Calculated properties

1. calcium cyanamide (CaCN2) (R-3m, #166): r²SCAN electron effective mass 0.59 m0
2. calcium sulfide (CaS) (Fm-3m, #225), same cell size and shape as SrS: PBE electron effective mass 0.48 m0
3. ordered Mg0.5Zn0.5Te (P-4m2, #115): WC electron effective mass 0.13 m0
4. Pb2SnSSe2 (I4mm, #107): r²SCAN electron effective mass 0.32 m0
5. ordered Sc0.5Al0.5N (P-4m2, #115): r²SCAN electron effective mass 0.62 m0
6. Al2GaN3 (Immm, #71): WC electron effective mass 0.38 m0
7. TiSiC2 (P3m1, #156): GLLB-SC (remark: doubtful) electron effective mass 0.35 m0
8. CaZn3O4 (P-43m, #215): PBE electron effective mass 0.25 m0
9. wurtzite BP (P63mc), +1.6% biaxial strain in the (11-20) plane: SCAN electron effective mass 0.35 m0; vs observed: unstrained BP (zincblende, F-43m): electron mass = 0.67 m_e (300 K)
10. wurtzite MgSe (P63mc), +2% biaxial strain in the (0001) plane, other dimensions held: PBE electron effective mass 0.19 m0
11. ordered CaSe0.25S0.75 (Pm-3m, #221): PBE electron effective mass 0.41 m0
12. Ruddlesden-Popper cesium tetrachlorocadmate: WC electron effective mass 0.51 m0
13. InAl2As2Sb (I-4m2, #119), same cell size and shape as GaAl2As2Sb: PBEsol electron effective mass 0.14 m0
14. YAlN2 (P3m1, #156), biaxial ε∥ = -2%, (0001) plane: LDA electron effective mass 0.28 m0
15. c-boron arsenide, biaxial ε∥ = +3%, (001) plane: SCAN electron effective mass 0.30 m0
16. MgZn2O3 (I-4m2, #119): PBE+U electron effective mass 0.25 m0
17. AlSb (F-43m): LDA electron effective mass 0.33 m0; vs observed: electron mass = 0.39 m_e (300 K)
18. LiI (Fm-3m), +1.5% biaxial strain in the (001) plane, other dimensions held: LDA (remark: doubtful) electron effective mass 0.58 m0
19. 3C-silicon carbide (F-43m, #216), [110] axis strained by -2.4%, remaining dimensions unchanged: PBE+D3(BJ) electron effective mass 0.29 m0; vs observed: unstrained SiC (zincblende, F-43m): electron mass = 0.31 m_e
20. zinc-blende aluminum phosphide: PBE+D3 electron effective mass 0.33 m0
21. ordered LiI0.75Cl0.25 (Pm-3m, #221): rev-vdW-DF2 electron effective mass 0.38 m0
22. NaTaN2 (R-3m, #166), biaxial ε∥ = -1.6%, (11-20) plane: r²SCAN (remark: doubtful) electron effective mass 0.58 m0
23. wurtzite cadmium sulfide (P6_3mc, #186), at p = 1.5 GPa: r²SCAN electron effective mass 0.15 m0; vs observed: CdS (P63mc) at ambient pressure: electron mass = 0.2 m_e (0 K)
24. 1T-tin disulfide: PBEsol+D3(BJ) electron effective mass 0.36 m0
25. rock-salt lithium fluoride, biaxial ε∥ = +1%, (111) plane: PBEsol+D3(BJ) electron effective mass 0.88 m0
26. sphalerite-type cadmium selenide, biaxial ε∥ = +0.5%, (001) plane: GLLB-SC electron effective mass 0.10 m0; vs observed: CdSe (F-43m): electron mass = 0.119 m_e (film, doped, 10.5 nm, 4.2 K, cyclotron resonance)
27. MgInAlO4 (R3m): PBE+D4+U electron effective mass 0.31 m0
28. NaLi2Bi (Fm-3m, #225), same cell size and shape as NaLi2Sb: PBEsol electron effective mass 0.25 m0
29. rutile tin dioxide, at p = 6 GPa: GLLB-SC electron effective mass 0.26 m0; vs observed: SnO2 (P42/mnm) at ambient pressure: electron mass = 0.3 m_e (density-of-states)
30. KAs4O6Cl (P6/mmm, #191): PBEsol electron effective mass 0.39 m0
31. CdCl2-type cadmium bromide (R-3m, #166), [11-20] axis strained uniaxially by +4.5%: PBE+D3(BJ) electron effective mass 0.27 m0
32. B3 zinc oxide, biaxial ε∥ = -2%, (001) plane: PBEsol electron effective mass 0.12 m0; vs observed: unstrained ZnO (wurtzite, P63mc): electron mass = 0.28 m_e (isotropic)